tetragonal Sc₂VAlN (scandium vanadium aluminum nitride) (P4/mmm)
functional: v2-sregTM
density of states within about 0.2 eV of the Fermi level: 0.605 states/eV per atom
spin polarisation near the Fermi level: -12.92 %
largest spin moment on one atom: 1.018 μB

Ag3AsO4 (P-43n), +3% biaxial strain in the (001) plane
functional: HSE06
calculated smallest direct gap: 1.366 eV
experimental value: unstrained Ag3AsO4 (P-43n): band gap = 1.55 eV (powder, diffuse reflectance)